r2SCAN meta-GGA run on NiCoGe (P63/mmc, No. 194) finished: net magnetic moment μ = 0.00 Bohr magnetons per atom
GGA-PBE run on PtZnF6 (R-3, No. 148) finished: net magnetic moment μ = 0.00 Bohr magnetons per atom
r2SCAN+U+rVV10 run on FeCuK2Cl6 (P4/m, No. 83) finished: ρ = 3.00 g/cm³, formation energy with respect to competing phases = 16 meV/atom, DOS at the Fermi level = 0.07 per eV per atom
GGA-PBEsol run on Ni6Mg2B (Fm-3m, No. 225) finished: calculated electronic band gap = 0.00 eV
r2SCAN0 run on TaGaF6 (Fm-3m, No. 225) finished: formation energy from the elements = -3.12 eV/atom
r2SCAN+U run on NaCuNiF6 (Pc) finished: formation energy from the elements = -2.21 eV/atom
r2SCAN+U+rVV10 run on MnZn3O4 (Pmc21, No. 26) finished: net magnetic moment μ = 0.00 Bohr magnetons per atom
r2SCAN0 run on Ba2MgF6 (P-3m1) finished: calculated electronic band gap = 10.88 eV
r2SCAN meta-GGA run on BaPdI4O12 (P1, No. 1) finished: net magnetic moment μ = 0.00 Bohr magnetons per atom
r2SCAN+rVV10 run on NiFeO2(OH) (R3m) finished: net magnetic moment μ = 0.00 Bohr magnetons per atom
r2SCAN+rVV10 run on copper(II) bromide (Pbca, No. 61) finished: cell volume per atom = 23.7 Å^3/atom; vs measured: CuBr2 (C2/m): volume 25.58 Å³/atom (293 K, diffraction)
r2SCAN meta-GGA run on ThB4C2 (I4/mmm) finished: cell volume per atom = 8.7 Å^3/atom
GGA-PBE run on niobium diarsenide (C2/m, No. 12) finished: ρ = 7.31 g/cm³, formation energy with respect to competing phases = -77 meV/atom, E_coh per atom = 4.85 eV/atom, DOS at the Fermi level = 0.10 per eV per atom; vs measured: density 7.41 g/cm³ (monoclinic)
r2SCAN meta-GGA run on Al2BeCu2Zr (Cmmm, No. 65) finished: net magnetic moment μ = 0.00 Bohr magnetons per atom
r2SCAN meta-GGA run on ZnBa2S3 (Cmc21, No. 36) finished: formation energy from the elements = -1.91 eV/atom
GGA-PBE run on zirconium cobalt hydride (Cmcm, No. 63), without spin polarization finished: cell volume per atom = 7.9 Å^3/atom